DFT results

When monoclinic Be6Te5Se (Cm) is calculated with HSE06@PBE, the calculated band gap is 2.5 eV.

We ran PBE on monoclinic In3Ga3Te5Se (Pm) and found that its calculated band gap is 0.0 eV.

We ran HSE06@PBE on chalcopyrite ZnSiP2 (I-42d) and found that its calculated band gap is 2.0 eV. When it is measured, the band gap is 2.1 eV (chalcopyrite).

When rhombohedral ordered In0.5Ga1.5O3 (R3) is calculated with HSE06@PBE, the calculated band gap is 3.8 eV. When In0.5Ga1.5O3 (alloy) is measured, the band gap is 4.55 eV (PLD film).

When orthorhombic ordered W0.5Mo0.5GeSi (010) (Amm2) (9.3 Å thick film) is calculated with r²SCAN+SOC, the calculated band gap is 0.0 eV.

We ran HSE06+D3(BJ) on trigonal In2GaAs3 (P3m1) and found that its calculated band gap is 0.4 eV.

When rhombohedral ordered AlP0.5As0.5 (11-20) (R3m) (5.9 Å thick film) is calculated with PBEsol+D3(BJ), the calculated band gap is 0.2 eV.

When the (100) surface of TiSnO4 (I-4m2) (3.8 Å film) is calculated with PBEsol, the calculated band gap is 2.9 eV.

When a 2D slab of monoclinic HfSSe (Cm) (1 ML) is calculated with HSE06@PBE, the calculated band gap is 1.5 eV.

We ran WC on pyrite-type NiP2 (001) (10.8 Å thick film) and found that its calculated band gap is 0.0 eV. Experimentally, bulk NiP2 (monoclinic, C2/c) has a band gap of 0.5 eV (polycrystal, thermal gap, extrapolated to 0 K, resistivity versus temperature).

We ran PBE0 on the (110) surface of half-Heusler ScNiSb (F-43m) (19.2 Å film) and found that its calculated band gap is 1.0 eV. Measurements on bulk ScNiSb (F-43m) find a band gap of 0.38 eV (Arrhenius fit of resistivity).

We ran PBE0 on black orthorhombic CsPbI3 and found that its calculated band gap is 4.0 eV.

We ran r²SCAN+rVV10 on Na4Se5S (Cm) and found that its calculated band gap is 0.9 eV.

When a sheet of HfZrSe2Te2 (C2/m) (2 layers) is calculated with PBE+D3(BJ), the calculated band gap is 0.0 eV.

We ran HSE06 on HgZnSeTe (P3m1) and found that its calculated band gap is 0.7 eV.

We ran LDA on a sheet of β-GaS (P63/mmc) (1 layer) and found that its calculated band gap is 2.5 eV. In the lab, GaS (beta-GaS, hexagonal layered, P63/mmc) shows a band gap of 2.44 eV (few layers, 10.3 nm, spectroscopic imaging ellipsometry).